Crystal	Space group	Case	lab value	Method	Result
palladium cobalt germanide (PdCoGe₂)	Pmn2₁	-	-	DFT-PBEsol	theoretical density 9.042 g/cm³; average nearest-neighbor distance ⟨dNN⟩ 2.382 Å; lattice constant a 3.401 Å; unit-cell edge length b 5.501 Å; lattice parameter c 6.099 Å; avg. NN distance at the Co site (10 neighbors) 2.625 Å
In2AlSb3	I-4m2	-	-	DFT (LDA)	θD^el 225.4 K
scandium oxide	R3m	+0.5% uniaxial strain along [1-100]	unstrained Sc2O3 (Ia-3): volume = 11.96 Å³/atom (diffraction)	rigid-ion Morse (force field)	mean atomic volume 13 A^3/atom
MoSSe	P3m1	-	-	DFT (LDA)	mean atomic volume 18 A^3/atom
GaInAsSb	R3m	-	-	DFT-PBE	density of states within about 0.2 eV of the Fermi energy 0.104 states/eV per atom
In4Al3P3As4	R3m	+1% biaxial strain in the (0001) plane, other dimensions held	-	DFT-r2SCAN	theoretical smallest direct gap 0.914 eV
magnesium indium aluminum oxide (MgInAlO₄)	R3m	+1.6% biaxial strain in the (0001) plane	-	DFT-PBEsol	energy relative to the unstrained structure 4.848 meV/atom; ⟨σ∥⟩ (tension positive) 4.368 GPa
AlB₅As₆	Amm2	-	-	DFT (LDA)	heat of formation 0.5 eV per atom
Al₃B₅As₈	Pm	-	-	PBE+D3(BJ)	theoretical density 4.708 g/cm³; average nearest-neighbor distance ⟨dNN⟩ 2.078 Å; lattice constant a 6.200 Å; unit-cell edge length b 3.295 Å; lattice parameter c 12.74 Å; angle β between the conventional lattice vectors a and c 95.68 degrees
VCuI₂H	P2/m	-	-	DFT-PBEsol	heat of formation 0.0 eV per atom
strontium iron hafnium oxide (SrFe₂HfO₆)	R32	-	-	DFT (LDA)	density of states within about 0.2 eV of the Fermi energy 0.610 states/eV per atom; spin polarisation of the electronic states near the Fermi level -40.04 %; maximum local spin moment 2.974 μB
ordered HgSe₀.₅Te₀.₅	R3m	at 3 GPa	-	Stillinger-Weber (force field)	mean atomic volume 29 A^3/atom
AlB₂P₃	Cmcm	-	-	rev-vdW-DF2	mean atomic volume 18 A^3/atom
ordered W₀.₅Mo₀.₅O₃	P4/mmm	at 2.5 GPa	-	DFT-PBE	volume strain εV -1.113 %
ScTe₂Bi₃Se	R3m	-	-	r2SCAN+D3(BJ)	theoretical E_gap 0.0 eV
SnGe3Si8	P3m1	-	-	MACE-MPA-0 (machine-learned potential)	bulk modulus B 75 GPa